Simulation summary

MgSO4 (Cmcm), -1.5% uniaxial strain along [010] | r2SCAN | d_max from Mg to its first coordination shell: 2.135 Å | mean transverse strain ε_trans: 0.289 %
Ga2NAs (P3m1), +0.5% biaxial strain in the (10-10) plane | SCAN | density of states within about 0.2 eV of the Fermi energy: 0.135 states/eV per atom
Co9 Mn3 Si1 (P6₃/mmc, no. 194) | PBE | magnetic moment: 1.53 μB/atom
zinc-blende gallium(III) antimonide, (001) biaxial strain, ε = +1.5% | PW91 | volume per atom: 30.3 A^3/atom
Bi2Sr2MgCu2O8 (I4/mmm), at 6 GPa | PBE+D3(BJ) | volume per atom: 13.1 A^3/atom
CdSiAsCl (P3m1), on the lattice of CdSiPCl | rev-vdW-DF2 | average nearest-neighbor distance: 2.495 Å | average first-shell bond length around the As site: 2.473 Å
Ba2ZrSnO6 (P4/mmm), +1.2% biaxial strain in the (110) plane | PBEsol (remark: without LO-TO splitting) | highest Γ-point phonon frequency: 744 1/cm
ScGa2AlO6 (R3), R3 order with 54% unlike pairs | revPBE (remark: doubtful: it includes the strain energy of another functional's geometry) | energy difference ΔE with respect to the R3 arrangement having 46% dissimilar-atom pairs: -2.071 meV per atom
Cd5 Se2 Te3 (Cm, no. 8) | HSE06@PBE | calculated E_g^dir: 1.184 eV
B4 Cr3 (Immm, no. 71), (001) biaxial strain, ε = +2% | PBE | volume per atom: 8.2 A^3/atom; vs measured: unstrained B4 Cr3 (Immm): volume 8.20 Å³/atom (diffraction)
Al2 O6 Pb1 Ti1 (P4/mmm, no. 123), in the PbAl₂HfO₆ lattice | r2SCAN | average nearest-neighbor distance: 1.975 Å | Ti-site bond length averaged over the 12 nearest neighbours: 2.484 Å
Pd1 Pt1 Se4 (P2₁/c, no. 14), uniaxial [001] strain of -1.6% | revPBE | calculated E_g^dir: 0.595 eV